* Ce2BiO6 (space group I4/mmm): r2SCAN+rVV10 net magnetic moment 0.0 μB/atom
* Nd2HfN3 (space group P-3m1): DFT-r2SCAN bulk modulus 186 GPa
* CuAu-I ordered In0.5Ga0.5As (space group P-4m2): r2SCAN+rVV10 shear modulus 36 GPa, Young's modulus 91 GPa
* RbPuCl6 (space group P-31c): r2SCAN+U net magnetic moment 0.0 μB/atom
* antiperovskite Mg3SbN: r2SCAN+rVV10 volume 16 Å³/atom
* Ca4Sb6O13 (space group Amm2): DFT-HSE06 volume 16 Å³/atom
* AcSi2(110) surface (space group I41/amd): r2SCAN+rVV10 surface energy 1.0 J/m2
* BaNb2O6 (space group Pbam): r2SCANh volume 14 Å³/atom; vs experiment: BaNb2O6 (P21/c): volume = 13.86 Å³/atom (diffraction)
* AgTaO3 (space group R-3c), ion: O, by: vacancy, directions: 3: r2SCAN (on a learned potential's structures, which DFT didn't relax again where its forces were small, with any size correction from that potential's own relaxations) (remark: here with no correction for the supercell's size) migration barrier for O by vacancies in all three directions 0.53 eV
* AgSnSbTe3 (space group P3m1): DFT-r2SCAN density 6.79 g/cm³, energy above competing phases 24 meV/atom, cohesive energy 2.73 eV/atom, states at Fermi level 0.02 per eV per atom
* KBa3Hf2TaO10 (space group P4/mmm): DFT-r2SCAN net magnetic moment 0.0 μB/atom
* FrAl2SbTe2 (space group P-4m2): DFT-HSE06 calculated least direct gap 1.64 eV, calculated band gap with spin-orbit coupling 1.41 eV
* ThAgAsO (space group P4/nmm), elements: metals: DFT-r2SCAN energy of the cheapest swap of two unlike atoms 3.43 eV
* AlHfTaN4 (space group P21/c): DFT-r2SCAN bulk modulus 279 GPa
* NiAlSi(110) surface (space group F-43m), spin-restricted: DFT-r2SCAN surface energy 1.8 J/m2
* BeInSiN3 (space group Cc): DFT-r2SCAN density 5.23 g/cm³, energy above competing phases 62 meV/atom, cohesive energy 5.11 eV/atom